Calculations on NaTaO<sub>3</sub> (space group Cmmm) with PBEsol yield an E<sub>form</sub> of -2.62 eV per atom. As measured, NaTaO3 (orthorhombic perovskite, Pnma) has a formation enthalpy of -1378 kJ/mol (powder, 298 K, oxide melt solution calorimetry with thermochemical cycle).
With rev-vdW-DF2, we obtain for ZnGeSe<sub>2</sub> (space group P3m1) an E<sub>form</sub> of -0.42 eV per atom.